Computed values

compound; symmetry; case; experiment; theory; remark; result
GaAlP2; P-4m2; -; -; PBE; -; directional harmonic mean hole mass ⟨1/m_h*⟩⁻¹ 0.277 m₀
Ga2AlMn2; Cmmm; -; -; PBE; doubtful; "cell length a 3.832 Å; b-axis length 13.70 Å"
Al5Rh2Ru3; P4/mmm; biaxially strained by +2% in the (100) plane; -; PBE; doubtful: it includes the strain energy of another functional's geometry; E(ε) − E(0) -2.209 meV atom⁻¹
PtPdF8; C2; -0.5% uniaxial strain along [100]; -; PBEsol; doubtful; directional harmonic mean hole mass ⟨1/m_h*⟩⁻¹ 3.382 m₀
NbBiLi2O6; R-3; -; -; PBEsol; -; "volumetric mass density 6.095 g/cc; average nearest-neighbor distance 1.972 Å; cell length a 5.210 Å; unit cell dimension c 14.31 Å; average Bi-site bond length (6 nearest neighbors) 2.109 Å"
MnSiN2; Pna21; spins ferromagnetic; -; PBEsol; -; maximum local spin moment 3.857 μ_B
Al2NiTi; I4/mmm; +4.5% uniaxial deformation along [001], cell otherwise fixed; -; BLYP; -; "electronic DOS in a window of about ±0.2 eV centered on the Fermi energy 0.960 states/eV per atom; average electron speed at the Fermi level 2.359 10⁵ m/s; spin polarization P close to the Fermi level 17.18 %; maximum local spin moment 0.978 μ_B"
ordered SnS0.5Te0.5; Cm; ε_[100] = -1%, uniaxial; -; PBEsol; -; "first-shell Te bond distance (max.) 3.119 Å; mean transverse normal strain 0.331 %"
8H-zinc(II) sulfide; P63mc; -; volume 19.71 Å³/atom (8-layer polytype, diffraction); Stillinger-Weber (force field); -; cell volume per atom 19.7 Å^3/atom
NbY; P-6m2; -; -; PBEsol; -; "elastic stiffness coefficient c13 60.16 GPa; elastic stiffness coefficient c33 174.9 GPa; elastic stiffness coefficient c44 21.92 GPa; Poisson's ratio ν_H in the Hill approximation 0.387; longitudinal sound velocity v_l (polycrystalline) 4.154 km s⁻¹; transverse acoustic velocity v_T in polycrystalline form 1.781 km s⁻¹"
ordered NbAs0.5P0.5; P-6m2; -; -; r2SCAN; -; cell volume per atom 16.9 Å^3/atom
GaBO2S; Ima2; [010], [001] shear strain component = +3.6%; -; AM05; -; m_e* 0.35 m₀
BaHfGe; P4/nmm; -; -; PBE; -; "volumetric mass density 6.256 g/cc; average nearest-neighbor distance 3.015 Å; cell length a 4.456 Å; unit cell dimension c 10.39 Å; average Hf-site bond length (4 nearest neighbors) 2.776 Å"
SnAu2Pd; Fm-3m; -; -; LDA; doubtful: it includes the strain energy of another functional's geometry; E_f -0.13 eV per atom
magnesium sulphide (MgS); P3m1; -; "MgS (B1, Fm-3m): refractive index 2.271 (at 589 nm); MgS (rock-salt, Fm-3m): electronic permittivity 5.11"; r2SCAN; -; "frequency of the lowest Γ-point optical mode (negative values denote imaginary frequencies) 36.91 1/cm; average high-frequency dielectric constant 3.760; long-wavelength index of refraction (isotropic average) 1.939; birefringence (n_e − n_o) 0.005"
hafnium monocarbide (HfC); R3m; -; -; PBEsol; -; calculated band gap E_g 0.53 eV